compound, space group, system, method, remark, result, observed
Ba2BO3Cl, P-3m1, -, TM, -, hole mass (harmonic mean over directions) 1.654 m_e, -
Ag2CdZrO4, I-4, -, HSE06 hybrid DFT, -, theoretical band gap 1.79 eV, -
PdAuZn, I4mm, +1.5% biaxial strain in the (001) plane, MS-PBEl, -, "density of states within about 0.2 eV of the Fermi level 0.303 states/eV per atom; mean Fermi velocity 8.638 10⁵ m/s; energy relative to the unstrained cell 2.538 meV/atom; mean in-plane stress, positive in tension 1.357 GPa", -
MgZn2WP4, I-42m, -, SOGGA11, -, formation energy -0.16 eV/atom, -
LiInSe2, P-4m2, -, r2SCAN meta-GGA, -, volume 26.1 Å³/atom, -
ScLa2Y, I-4m2, -, r2SCAN meta-GGA, -, volume 32.9 Å³/atom, -
V3In, Pm-3n, -, BEEF-vdW, without LO-TO splitting, highest zone-center phonon 241 cm-1, -
Mn2CrSn, F-43m, -, PBEsol+DMFT, -, largest lasting moment of a d shell in the paramagnet 3.950 μB; largest instantaneous moment of a d shell 4.102 μB, -
CdI2-type silicon(IV) sulfide, -, +1.5% biaxial strain in the (0001) plane, r2SCAN+D3(BJ), -, volume 18.5 Å³/atom, unstrained SiS2 (I-42d): volume = 21.34 Å³/atom (diffraction)
Hg2ZnTe3, Imm2, -, DFT (PBEsol), -, lowest optical phonon at the zone centre (negative if imaginary) 23.76 cm⁻¹; mean lattice thermal conductivity at 300 K 1.813 W/(m K); mean lattice thermal conductivity at 300 K with a single isotope of each element 1.820 W/(m K), -
TlScTe2, R3m, -, BLYP, -, volume 35.1 Å³/atom, -
InB2As3, I-4m2, -, HSE06 hybrid DFT, -, theoretical smallest direct gap 0.704 eV, -
TaRuCo, P6_3/mmc, -, r2SCAN meta-GGA, -, lattice constant a 4.223 Å; lattice constant c 5.284 Å; density 13.88 g/cm³; mean distance to the nearest neighbour 2.506 Å; shortest distance from Ru to its first shell of neighbours 2.642 Å; longest distance from Ru to its first shell of neighbours 2.773 Å, -
MgVGe, P4/nmm, -, DFT (PBEsol), -, lowest optical phonon at the zone centre (negative if imaginary) 128.2 cm⁻¹; resistivity from phonons at 300 K (in the basal plane) 27.69 μΩ cm; resistivity from phonons at 300 K (along c) 341.3 μΩ cm; electron-phonon coupling constant λ 0.363; electrons' mean free path at 300 K 4.959 nm, -
α-bismuth iron oxide, -, -, AM05, -, largest spin moment on one atom 3.642 μB, "ordered moment = 4.11 μB (rhombohedrally distorted perovskite, single crystal, for Fe)"
CuF3, P6322, -, PET-MAD-S 1.6 (machine-learned potential), -, volume 10.6 Å³/atom, -
ordered Cd0.25Zn0.75S0.75Se0.25, P3m1, -, Stillinger-Weber (force field), -, lowest optical phonon at the zone centre (negative if imaginary) 59.39 cm⁻¹, -
Ca3Ga3Ge2SbO14, P321, -, TPSS, doubtful: it includes the strain energy of another functional's geometry, formation energy -2.18 eV/atom, -
magnesium selenide, P4_2/mnm, "+1.6% biaxial strain in the (100) plane, other dimensions held", GAM, -, "energy relative to the unstrained cell 3.959 meV/atom; mean in-plane stress, positive in tension 1.391 GPa", -
MgCd2BeSSe3, Pm, -, r2SCAN+SOC, -, theoretical band gap 1.58 eV, -
ScAuS2, R3m, -, DFT (PBEsol), -, hole mass (harmonic mean over directions) 0.380 m_e; energy relative to the R-3m structure 80.44 meV/atom, -
Sc4Ga5Si3, Cm, -, r2SCAN meta-GGA, -, density 4.791 g/cm³; mean distance to the nearest neighbour 2.693 Å; lattice constant a 7.968 Å; lattice constant b 7.671 Å; lattice constant c 7.226 Å; β of the conventional cell 105.9 °, -
ordered Sc0.25In0.5Ga0.25N, C2/m, +1.5% biaxial strain in the (010) plane, r2SCAN meta-GGA, -, "energy relative to the unstrained cell 6.429 meV/atom; mean in-plane stress, positive in tension 5.788 GPa", -
In4SnPb3, C222, -, MACE-MPA-0 (machine-learned potential), -, volume 29.2 Å³/atom, -